Compound	Space group	Case	Method	Result	measured
triclinic V3W5Cu2	P-1, no. 2	-	DFT (r2SCAN)	decomposition energy ΔEd (compound minus competing phases) 25 meV atom⁻¹; cohesive energy per atom 6.21 eV per atom; density of states at the Fermi energy 0.47 per eV per atom	-
AuRuO2	P-421m	-	DFT (r2SCAN)	maximum on-site magnetic moment 0.75 μ_B; magnetisation μ0M 0.00 T; spin polarization ratio at the Fermi energy (absolute value) 0.00 %	-
orthorhombic Lu2MoO5	Cmcm, no. 63	-	DFT (r2SCAN)	maximum on-site magnetic moment 0.59 μ_B; magnetisation μ0M 0.00 T; spin polarization ratio at the Fermi energy (absolute value) 0.00 %	-
Mo5N4	Pnma	-	DFT (r2SCAN)	crystal density 9.22 g cm⁻³; cohesive energy per atom 5.72 eV per atom; density of states at the Fermi energy 0.40 per eV per atom	-
wurtzite HgSe	P63mc	-	r²SCAN+rVV10	mean atomic volume 29 Å³ per atom	HgSe (F-43m): volume 28.15 Å³/atom (diffraction)
triclinic YPSe3	P-1, no. 2	-	r²SCAN+rVV10	calculated direct gap Eg^dir 1.38 eV	-
Ti8Fe16AlSi7	Fm-3m	(331) surface, no spin	DFT (r2SCAN)	E_surf 3.3 J m⁻²	-
trigonal Ca4Be2As2S3	P-3m1, no. 164	-	r²SCAN+rVV10	mean atomic volume 20 Å³ per atom	-
orthorhombic CuIn2Si2N5	Aea2, no. 41	-	DFT (r2SCAN)	mean atomic volume 12 Å³ per atom	-
monoclinic AgSbSe	P2_1/c, no. 14	-	r²SCAN+rVV10	crystal density 6.88 g cm⁻³; decomposition energy ΔEd (compound minus competing phases) 72 meV atom⁻¹; cohesive energy per atom 2.98 eV per atom; density of states at the Fermi energy 0.03 per eV per atom	-
hexagonal TiVSi4	P6_422, no. 181	-	the RPA on the volume (on r²SCAN's orbitals)	RPA equilibrium volume 13.45 Å³ per atom	-
orthorhombic ordered SrAuSb0.5As0.5	Pmmn, no. 59	-	r²SCAN+rVV10	elastic shear modulus 35 GPa; Young's modulus 88 GPa	-
CoWO3(SeO4)	Pmn21	-	r²SCAN+U+rVV10	calculated direct gap Eg^dir 2.63 eV	-
tetragonal MnCo2Ir	P4/nmm, no. 129	-	DFT (r2SCAN)	heat of formation -0.1 eV per atom	-
hexagonal Co2TiSi	P6_3/mmc, no. 194	-	DFT (r2SCAN)	heat of formation -0.5 eV per atom	Co2TiSi (Fm-3m): formation enthalpy -245 kJ/mol (give or take 0.018, at 298 K, by direct synthesis calorimetry)
tetragonal NaNi3O6	I4_1/amd, no. 141	-	r²SCAN+U+rVV10	crystal density 4.81 g cm⁻³; decomposition energy ΔEd (compound minus competing phases) 114 meV atom⁻¹	-
Hg2Zn3O5	C2	-	r²SCAN+rVV10	net magnetization 0.0 μ_B/atom	-
VO2(B)	C2/m	(010) surface	DFT (r2SCAN)	E_surf 0.8 J m⁻²	-
rhombohedral TlGeSe3	R-3c, no. 167	-	DFT (r2SCAN)	heat of formation -0.1 eV per atom	-
orthorhombic TiAlAs2	Pnma, no. 62	-	r²SCAN+rVV10	maximum on-site magnetic moment 0.58 μ_B; magnetisation μ0M 0.00 T; spin polarization ratio at the Fermi energy (absolute value) 0.00 %; energy of the lowest non-ferromagnetic order relative to the ferromagnetic state -12 meV per magnetic atom	-
CoPd3	Pm-3m	-	DFT (r2SCAN)	crystal density 11.03 g cm⁻³; cohesive energy per atom 4.25 eV per atom	-
antiperovskite Ca3SnO	Pm-3m	-	DFT (r2SCAN)	heat of formation -1.8 eV per atom	-
monoclinic LuCuO3	C2/m, no. 12	-	r²SCAN+U	incompressibility 150 GPa	-
hexagonal LiWN2	P6_3/mmc, no. 194	-	DFT (r2SCAN)	crystal density 9.37 g cm⁻³; decomposition energy ΔEd (compound minus competing phases) 109 meV atom⁻¹; density of states at the Fermi energy 0.43 per eV per atom	-